First-principles data

Formula  Symmetry  System  Method  Remark  Result  lab value
Cr2F5  C2/c, monoclinic  -  PBEsol+U  -  largest atomic spin magnetic moment 3.772 μB  ordered moment 3.59 μB (for Cr, 2 K, neutron powder diffraction)
Sn2Si3CGe4(010) surface  Imm2, orthorhombic  7.9 Å slab  DFT (PBE)  -  DOS within ~0.2 eV of EF 0.364 states/eV per atom  -
SnSi2Ge3(010) surface  Imm2, orthorhombic  18.2 Å slab, dangling bonds saturated with H  HSE06 hybrid DFT  -  calculated lowest direct band-gap energy E_dir 1.073 eV  -
Ge3Si4  Cm  neutral Si vacancy (site 6 of 8), 42-atom cell, Si-rich  DFT (PBEsol)  doubtful: it includes the strain energy of another functional's geometry  formation energy 2.62 eV  -
akimotoite (MgSiO3)  R-3  (0001) surface, 9.1 Å film  r²SCAN+rVV10  -  ionization potential 5.49 eV  -
Nb(001) surface  -  21.5 Å slab  r2SCAN meta-GGA  -  DOS within ~0.2 eV of EF 1.262 states/eV per atom  -
IrNi2Cu(110) surface  Pmmm, orthorhombic  8.5 Å slab  DFT (PBE)  -  mean distance to the closest neighbouring atom 2.544 Å; geometric slab thickness excluding atomic radii 6.479 Å; shortest interatomic distance 2.522 Å  -
Hf2Zr2S4TeSe3  -  atomically thin sheet  DFT (PBEsol)  -  mean distance to the closest neighbouring atom 2.593 Å; thickness d from the bottommost to the topmost atom 3.536 Å; a-axis lattice constant 7.348 Å; length of lattice vector b 12.76 Å; average distance from Se to its 3 nearest neighbors 2.660 Å; average distance from Te to its 3 nearest neighbors 2.883 Å  -
BaAg2TiSe4(001) surface  I222, orthorhombic  12.6 Å slab  DFT (PBEsol)  -  surface energy γ 0.27 J/m²  -
PbSnSSe(11-20) surface  R3m, rhombohedral  6.4 Å slab  HSE06@PBE  -  calculated bandgap energy 0.83 eV  -
Mo2AsP(100) surface  Pmn2_1, orthorhombic  9.8 Å slab  DFT (PBEsol)  -  WF 4.43 eV  -
BAl2P2As  Imm2  (100) surface, 3.7 Å film  DFT (PBE)  doubtful: it includes the strain energy of another functional's geometry  surface energy γ 0.68 J/m²  -
TaNbO5  Pm, monoclinic  Ti_Nb, 1-in-4 replacement  PET-MAD-S 1.6 (machine-learned potential)  -  substitutional energy 0.85 eV  -
H3OCl  -  atomically thin sheet  PW91  -  EA 2.12 eV  -
ZnSnI5Br  -  atomically thin sheet  DFT (PBEsol)  doubtful  ionization potential 6.10 eV  -
Sn3Si4Ge7  I-4m2  -  DFT-LDA  -  calculated energy gap between occupied and unoccupied states 0.000 eV  -
Sn3S2Se4  C2/m, monoclinic  atomically thin sheet, number of layers: 2  HSE06@PBE  -  EA 5.05 eV  -
rutile GeO2(101) surface  P4_2/mnm, tetragonal  9.6 Å slab  DFT (PBEsol)  doubtful: it includes the strain energy of another functional's geometry  surface energy γ 1.61 J/m²  -
Cs3Mg3Br7Cl2  C2/m, monoclinic  -  r2SCAN meta-GGA  -  electron band mass 0.39 mₑ  -
Y3ThN4  Pm-3m, cubic  -  r2SCAN meta-GGA  -  calculated bandgap energy 0.00 eV  -
In2TeS  -  sheet  MS2  -  ionization potential 5.37 eV  -
Si4Ge3C  P-43m, cubic  -  PET-OMat-S (machine-learned potential)  -  V/N 18.4 Å3/atom  -
GaAl4P5  I-4, tetragonal  Se_P (next to 4 Al), Se doping level: 6.67%  DFT (PBE)  -  a-axis lattice constant 8.699 Å; unit-cell parameter c 5.537 Å; mean dopant-site bond length (CN = 4) 2.541 Å; volume change per atom 0.410 %  -
NbMoS2Se2  P-6m2, hexagonal  Fe_Mo, 1-in-4 replacement  PBE+D3(BJ)  -  DOS within ~0.4 eV of EF 0.490 states/eV per atom; spin polarisation of the electronic states near the Fermi level 14.25 %; net spin magnetic moment per cell 1.127 μB; largest atomic spin magnetic moment 1.097 μB  -